Calculated properties

Crystal  Space group  Case  Functional  Remark  Mean atomic volume [Å³/atom]  experiment
lanthanum oxytelluride  I4/mmm  -  DFT-PBE  -  22.6  volume 22.26 Å³/atom (diffraction)
Cd5HgTe6  P3m1  -  DFT-PBE  -  36.9  -
ordered Ta0.25Nb0.75P  C2  -  MACE-MPA-0 (machine-learned potential)  -  15.5  -
rhombohedral graphite (C)  R-3m  +0.75% biaxial strain in the (0001) plane  GFN1-xTB (tight binding)  -  8.7  unstrained C (R-3m): volume 8.74 Å³/atom (diffraction)
TlGaSeTe  Fmmm  +2% uniaxial strain along [100]  PET-OMat-S (machine-learned potential)  -  30.6  -
fluorite-type Al2Cu  Fm-3m  started as I4/mmm  EAM (force field)  -  17.0  Al2Cu (I4/mcm): volume 14.96 Å³/atom (diffraction)
LiCoF4  P21/c  -1% uniaxial strain along [010]  SevenNet-l3i5 (machine-learned potential)  -  11.3  unstrained LiCoF4 (P21/c): volume 10.61 Å³/atom (diffraction)
Pb2ZrSnSe6  Cm  -  DFT-PBE  doubtful: it relaxed to a cell whose proportions differ from the given one's by over 8%  35.5  -
ScLuO3  R-3c  -  DFT-PBE  -  13.4  -
Ti2CN  Pmm2  -1.2% biaxial strain in the (100) plane  DFT-PBE  -  10.1  -
Fe4Ni3  Immm  -1.2% biaxial strain in the (001) plane  SevenNet-l3i5 (machine-learned potential)  -  11.2  -
Pb2FeO3  Immm  -  DFT-PBE  -  15.9  -